Simulation summary

Crystal & Space group & System & Method & Remark & Computed smallest direct gap [eV] & lab value \\
\hline
BiBaNa(101̄0) surface & No. 189 & 7.4 Å film & HSE06@PBE & - & 0.722 & - \\
GaTlSSe & No. 156 & ultrathin sheet, 2 layers & PBE+D3(BJ) & doubtful: the gap is so narrow that the bands may be crossed or inverted & 0.036 & - \\
ordered Bi₂Se₀.₅S₂.₅ & No. 6 & ultrathin sheet, 2 layers & revPBE+D3 & - & 0.696 & - \\
Zn2NCl & P3m1 & - & r2SCAN+D3(BJ) & - & 0.294 & Zn2NCl (Pna21): band gap = 3.21 eV \\